Task: estimate the r2SCAN result for NaNiSn [P2₁/c].
Answer: average volume per atom 21.9 Å³/atom

Task: estimate the r2SCAN result for AlBa₂GdO₅ [P2₁/m].
Answer: average volume per atom 16.3 Å³/atom

Q: What does r2SCAN give for B₂Li₂Mn₃O₇ [Cc]?
A: The average volume per atom is 10.4 Å³/atom.

Task: estimate the r2SCAN+rVV10 result for CsO₂Tl [P6₃/mmc].
Answer: average volume per atom 17.9 Å³/atom

Q: What does optB86b-vdW give for monoclinic HO₂Tm?
A: The average volume per atom is 10.4 Å³/atom.

Q: What does r2SCAN give for Ag₃AsO₄ [P4̄3n]?
A: The average volume per atom is 14.5 Å³/atom.
In experiments on it, the volume is 14.31 Å³/atom (diffraction).

Q: What does r2SCAN give for F₇ScZn₂ [I4/mmm]?
A: The average volume per atom is 25.1 Å³/atom.

Q: What does r2SCAN give for BCa₂N₅ [P2/m]?
A: The average volume per atom is 14.7 Å³/atom.